crystal  space group  system  theory  remark  result  experimental value
monoclinic Ga2In3P4Sb  Cm, no. 8  -  DFT-r2SCAN  -  lowest optical phonon frequency at Γ (imaginary shown as negative) 58.98 cm-1  -
monoclinic CsSbO2  C2/c, no. 15  in the unit cell of RbSbO2  DD-PBE0  -  calculated band-gap energy 4.08 eV  -
NaLi3Cl2I2  C2  -  SG4  -  mean electronic dielectric constant ε∞ 2.888; n_avg (long-wavelength limit, mean over directions) 1.700  -
tetragonal In2Ru4Lu5Y  I4/mmm, no. 139  -  DFT-r2SCAN  -  V/N 20.7 Å3/atom  -
orthorhombic Hg5STe4  Imm2, no. 44  -  DFT-PBEsol  -  formation energy per atom -0.15 eV/atom  -
tetragonal NbLaPb2O6  I4/m, no. 87  -  DFT-r2SCAN  -  V/N 15.4 Å3/atom  -
cubic Cu3SbS4  P-43m, no. 215  -  revTPSS  -  density of states N(E) averaged over approximately EF ± 0.2 eV 0.259 states/eV per atom  -
tetragonal potassium bismuth tungstate (KBiW2O8)  I-4, no. 82  -  DD-r²SCANH+SOC  -  calculated band-gap energy 4.55 eV  -
trigonal Al2In2AsSb3  P3m1, no. 156  -  DFT-PBEsol  without LO-TO splitting  highest optical phonon frequency at Γ 341 cm-1  -
MgZnO2  P-4m2  -3% biaxial strain in the (001) plane  DFT-r2SCAN  -  E_strain 8.480 meV per atom; direction-averaged in-plane stress σip (positive for tension) -3.900 GPa  -
orthorhombic Zn4AuCuLa2Ge2  Amm2, no. 38  -  AM05  doubtful: it includes the strain energy of another functional's geometry  formation energy per atom -0.52 eV/atom  -
cubic Ni4ScMg  F-43m, no. 216  -  DFT-HSE06  -  formation energy per atom -0.33 eV/atom  -
trigonal BiInSr  P3m1, no. 156  -  PET-OMat-S (machine-learned potential)  -  GH 10.24 GPa; E_VRH 26.94 GPa; C11 45.71 GPa; C12 16.21 GPa; C13 20.87 GPa; C33 23.53 GPa  -
wurtzite cadmium sulfide  P6_3mc, no. 186  +2% strain along [0001], no Poisson relaxation  DFT-HSE06  -  calculated band-gap energy 2.13 eV  unstrained CdS (P63mc): band gap 2.58 eV (at 1.3 K)
orthorhombic iron(III) niobate (FeNbO4)  Pnc2, no. 30  in the unit cell of ScNbO4  BLYP+U  -  maximum spin magnetic moment on a single atom 4.249 Bohr magnetons  -
rhombohedral AlIn3PAs3  R3m, no. 160  -  r²SCAN0  -  calculated band-gap energy 2.04 eV  -